Computed values

PBE0@PBE run on table salt finished: calculated E_g (direct) = 7.257 eV [measured: band gap = 8.6 eV (NaCl structure)]
PET-OMAD-S+D3(BJ) (machine-learned potential) run on ordered Ge0.5Si0.5C (R3m), +2% (0001) biaxial strain finished: E(ε) − E(0) = 14.21 meV per atom, avg. in-plane stress (+ = tension) = 9.465 GPa
DFT-LDA run on wurtzite aluminum antimonide finished: calculated band gap = 0.94 eV [measured: AlSb (phase not stated): band gap = 1.65 eV (77 K, indirect)]
GGA-PBEsol run on L21 YCu2In finished: mean atomic volume = 17.5 A^3/atom [measured: volume = 17.98 Å³/atom (diffraction)]
CHGNet 0.3.0 (machine-learned potential) run on BaAl4 (I4/mmm) finished: mean atomic volume = 23.9 A^3/atom
r²SCAN run on AgCuSn2 (P-3m1) finished: formation energy per atom = 0.05 eV atom⁻¹
GGA-PBEsol run on delta-AuSn (P63/mmc) finished: phonon contribution to the basal-plane electrical resistivity at 300 K = 9.945 micro-ohm cm, 300 K lattice-scattering resistivity along c = 13.95 micro-ohm cm, λ_e-ph = 0.491, electronic mean free path ℓ at 300 K = 10.44 nm [measured: resistivity = 11.1 μΩ cm (298 K)]
EDIP (force field) run on lonsdaleite silicon finished: mean atomic volume = 20.0 A^3/atom [measured: Si (Fd-3m): volume = 20.02 Å³/atom (300 K, diffraction)]
GGA-PBEsol run on Mo3Al (Immm) finished: lowest q = 0 optical phonon frequency ν_opt (minus sign if imaginary) = 159.9 1/cm, λ_e-ph = 0.562, electronic mean free path ℓ at 300 K = 4.175 nm
r²SCAN run on L12 TaCo3, [001] axis strained uniaxially by +1% finished: ρλ figure of merit for basal-plane transport = 10.91 10⁻¹⁶ Ω m², ρ_0 × λ (∥ c) = 10.70 10⁻¹⁶ Ω m², E(ε) − E(0) = 1.118 meV per atom, uniaxial normal stress (compression negative) = 3.062 GPa
r²SCAN run on AuGa2 (Fm-3m), in the PtGa2 lattice finished: calculated band gap = 0.00 eV [measured: unstrained AuGa2 (CaF2 type, Fm-3m): band gap = 0 eV (a metal, no gap)]
GGA-PBEsol run on niobium monocarbide (Cmcm) finished: mean atomic volume = 12.0 A^3/atom [measured: NbC (Fm-3m): volume = 11.16 Å³/atom (diffraction)]